Computed values

[MEAM (force field)] tetragonal TiNiAl2 (No. 139), uniaxial [001] strain of +4.5% (remark: doubtful: it relaxed to a cell whose proportions differ from the given one's by over 8%; without LO-TO splitting): highest phonon wavenumber at q = 0 (without LO–TO splitting) = 387 cm⁻¹
[EAM (force field)] rhombohedral NiCu4 (No. 166) (remark: without LO-TO splitting): highest phonon wavenumber at q = 0 (without LO–TO splitting) = 280 cm⁻¹
[DFT (LDA)] MoSTe (R3m), +3% biaxial strain in the (0001) plane, other dimensions held (remark: without LO-TO splitting): highest phonon wavenumber at q = 0 (without LO–TO splitting) = 402 cm⁻¹
[GFN1-xTB (tight binding)] ScGa5N6 (Cm) (remark: without LO-TO splitting): highest phonon wavenumber at q = 0 (without LO–TO splitting) = 553 cm⁻¹
[DFT-PBEsol] FeSi-type OsSi (remark: without LO-TO splitting): highest phonon wavenumber at q = 0 (without LO–TO splitting) = 477 cm⁻¹
[MACE-MPA-0 (machine-learned potential)] tetragonal CoPtAl2 (No. 123) (remark: without LO-TO splitting): highest phonon wavenumber at q = 0 (without LO–TO splitting) = 325 cm⁻¹
[DFT (LDA)] FeSe, ultrathin sheet, uniaxial strain εxx = +1%, x ∥ shortest lattice vector (remark: doubtful; without LO-TO splitting): highest phonon wavenumber at q = 0 (without LO–TO splitting) = 354 cm⁻¹
[SevenNet-0+D3(BJ) (machine-learned potential)] tetragonal LaSi2TaO8 (No. 119), at 5 GPa (remark: without LO-TO splitting): highest phonon wavenumber at q = 0 (without LO–TO splitting) = 1063 cm⁻¹
[DFT (LDA)] Sb3As (R-3m) (remark: without LO-TO splitting): highest phonon wavenumber at q = 0 (without LO–TO splitting) = 178 cm⁻¹
[MACE-MPA-0 (machine-learned potential)] tetragonal BaCaZr2O6 (No. 123), cell parameters taken from BaSrZr2O6 (remark: without LO-TO splitting): highest phonon wavenumber at q = 0 (without LO–TO splitting) = 767 cm⁻¹
[SevenNet-l3i5 (machine-learned potential)] tetragonal SrPbZrTiO6 (No. 82) (remark: without LO-TO splitting): highest phonon wavenumber at q = 0 (without LO–TO splitting) = 775 cm⁻¹
[PET-OMat-S (machine-learned potential)] orthorhombic VCrN2 (No. 25) (remark: without LO-TO splitting): highest phonon wavenumber at q = 0 (without LO–TO splitting) = 704 cm⁻¹
[PW91] zinc-blende TaN (F-43m) (remark: without LO-TO splitting): highest phonon wavenumber at q = 0 (without LO–TO splitting) = 390 cm⁻¹
[PET-MAD-S 1.6 (machine-learned potential)] B1 AlN, (111) in-plane biaxial strain of -0.8% (remark: without LO-TO splitting): highest phonon wavenumber at q = 0 (without LO–TO splitting) = 469 cm⁻¹ [lab value: AlN (F-43m): highest zone-centre phonon = 646 cm⁻¹ (film, infrared spectroscopic ellipsometry)]
[SevenNet-0 (machine-learned potential)] NbV3O8 (Pmmm) (remark: without LO-TO splitting): highest phonon wavenumber at q = 0 (without LO–TO splitting) = 670 cm⁻¹
[DFT-PBEsol] L12 Pt3Zn (remark: without LO-TO splitting): highest phonon wavenumber at q = 0 (without LO–TO splitting) = 198 cm⁻¹